Simulation summary

With DFT-PBEsol, we obtain for the (010) face of CaV2O6 in C2/m, monoclinic (7.3 Å thick film) an ionization potential of 7.22 eV.
With DFT-PBE, we obtain for the (100) face of SrCa2MgPb2 in Pmn21, orthorhombic (5.1 Å thick film) an ionization potential of 2.49 eV.
With hybrid DFT (HSE06), we obtain for the (110) face of rock-salt SnSe (8.4 Å thick film) an ionization potential of 4.85 eV. Experiment gives SnSe (orthorhombic (GeS-type, Pnma)) an ionisation energy of 4.92 eV ((100) face, XPS secondary cut-off).
Calculations on the (110) face of ordered Sn0.25Si0.25Ge0.5 in I-42d, tetragonal (10.3 Å layer with hydrogen surface passivation) with DFT-PBEsol yield an ionization potential of 4.46 eV.
Calculations on a two-dimensional crystal of CdI2-type MgCl2 (4L) with DFT (LDA) yield an ionization potential of 8.37 eV.
Calculations on a (110) film of GaP (about 8 Å thick, with Sb for the outermost P) with DFT (LDA) yield an ionization potential of 4.33 eV.
With DFT-PBE, we obtain for the (10-10) surface of wurtzite MgO in P63mc (8.6 Å film) an ionization potential of 5.23 eV. When MgO (Fm-3m) is measured, the ionisation energy is 6.7 eV (MIES).
Calculations on the (11-20) face of Sn4PbS3Te2 in R3m, rhombohedral (8.6 Å thick film) with PW91 yield an ionization potential of 4.49 eV.
Calculations on the (001) face of LiNbO3 in C2/c, monoclinic (4.9 Å thick film) with DFT-PBEsol yield an ionization potential of 6.33 eV.
With HSE06@PBE, we obtain for a sheet of H3OF in Pnma (1 layer) an ionization potential of 10.62 eV.
Calculations on the (11-20) face of In4NP2As in R3m, rhombohedral (8.1 Å thick film) with DFT-PBEsol yield an ionization potential of 5.21 eV.
With hybrid DFT (HSE06), we obtain for the (11-20) surface of PbSiC2 in P3m1 (3.4 Å film) an ionization potential of 5.22 eV.